Computed values

1. LuNi3Cu2 in R3m, #160: r2SCAN meta-GGA volume 12.9 Å³/atom
2. Sc3As2 in Pnma, #62: r2SCAN meta-GGA volume 20.4 Å³/atom; vs lab value: volume 20.49 Å³/atom (diffraction)